Simulation summary

formula, symmetry, case, functional, result, experiment
ZnRhSi₂, #129, -, PET-OMAD-S (machine-learned potential), formation energy -0.34 eV per atom, -
Ti₁₀B₅CSi₄, #6, "ε = +1% along [100], all other strain components zero", DFT-HSE06, density of states within about 0.4 eV of the Fermi level 0.328 states/eV per atom, -
BaZrSn₂O₆, #99, -, PBEsol+U, computed band gap 2.33 eV, -
WIr7, Fm-3m, -, GFN1-xTB (tight binding), volume 15.3 Å³ per atom, -
rhombohedral LaCuO₃, -, -, DFT-PBEsol, density of states within about 0.2 eV of the Fermi level 0.262 states/eV per atom, -
WAlO4, Cmmm, +1.5% uniaxial strain along [010], DFT-HSE06, volume 9.9 Å³ per atom, unstrained WAlO4 (C2/m): volume 9.78 Å³/atom (diffraction)
In₅Te₆, #12, -, DFT-r2SCAN, density of states within about 0.4 eV of the Fermi level 0.297 states/eV per atom, -
Ba₂MnB₂O₆, #12, "AFM, alternating (110) planes", DFT-HSE06, computed band gap 5.15 eV, -
Ge₆Se₅Te, #12, "ε = +3% along [100], all other strain components zero", DFT-PBEsol, "energy relative to the unstrained cell 6.066 meV/atom; uniaxial stress, positive in tension 3.057 GPa", -
C6Cl2N2S4, P21/c, at 2 GPa, GAM, electron effective mass 1.24 electron masses, -
MoPt, Pmma, +1.5% biaxial strain in the (001) plane, mBEEF, volume 15.0 Å³ per atom, -
Mg₂MoO₄, #15, -, DFT-PBEsol, magnetic moment 0.29 μB per atom, -
WNb₂S₆, #187, -, r2SCAN+D3(BJ), volume 19.3 Å³ per atom, -
AlGaPbBr6, R3, +0.5% uniaxial strain along [11-20], vdW-DF-C09, computed band gap 2.70 eV, -
TaRuCu₄, #216, -, DFT-r2SCAN, formation energy -0.03 eV per atom, -
C₁₆H₂₂Se₈, #2, -, PBEsol+D3(BJ), computed smallest direct gap 0.331 eV, -